Calculated properties

Compound & System & Functional & Average volume per atom [Å³ per atom] & observed \\
\hline
rocksalt ZrAs & +1% (001) biaxial strain & DFT (PBE) & 20.7 & unstrained ZrAs (P63/mmc): volume 20.16 Å³/atom (diffraction) \\